Simulation summary

Compound; Space group; System; Method; Remark; net magnetization [μB per atom]; observed
MnPdGa2; P4/mmm; (110) surface, 5.9 Å film; LDA; -; 0.75; -
Pd3Ni2; C2/c, no. 15; (110) surface, slab thickness = 8.2 Å; vdW-DF-C09; -; 0.52; -
CoAg3Cu2; C2/m, no. 12; (100) surface, slab thickness = 12.3 Å; HSE; -; 0.32; -
Hf2MnRh; P4/mmm, no. 123; (110) surface, slab thickness = 4.5 Å; r²SCAN; -; 0.61; -
CeAgAs2; P4/nmm; -; GGA-PBEsol; -; 0.07; CeAgAs2 (orthorhombic ordered variant of HfCuSi2 type, Pbcm): saturation moment per atom = 0.3 μB (single crystal, in a saturating field, 2 K, isothermal magnetisation)
RuCo2Ni2Al5; P4mm; (110) surface, 6.2 Å film; HSE; -; 0.23; -
Co4CuAl5; P4/mmm, no. 123; (101) surface, slab thickness = 11.1 Å; GGA-PBEsol; -; 0.18; -
Fe2HfSi2; Pbcm; (010) surface, 10.4 Å film; vdW-DF-C09; doubtful; 0.18; -
Ag2Cu2TeO6; C2/m, no. 12; (010) surface, slab thickness = 4.4 Å; r²SCAN; not the ground state; 0.18; -
PdNiCu2; R-3m, no. 166; (10-10) surface, slab thickness = 6.7 Å; HSE; -; 0.22; -
Fe7Ni3; -; slab cut parallel to the (100) plane, t_film ≈ 13 Å, surface ∥ parent {110}_cubic; HSE; -; 2.31; -
Fe5Co; P-3m1, no. 164; (11-20) surface, slab thickness = 7.9 Å; HSE12s; -; 2.82; -
Sc4CoCu3; P4/mmm, no. 123; (110) surface, slab thickness = 8.9 Å; GGA-PBEsol; -; 0.00; -
Co2Pt2Ni3; Cm, no. 8; -; GGA-PBEsol; -; 0.84; -
ZrNbMn4; P-3m1, no. 164; -; GGA-PBEsol; -; 0.13; -
Pt4Ni5; I4/mmm, no. 139; (100) surface, slab thickness = 15.6 Å; r²SCAN; -; 0.64; -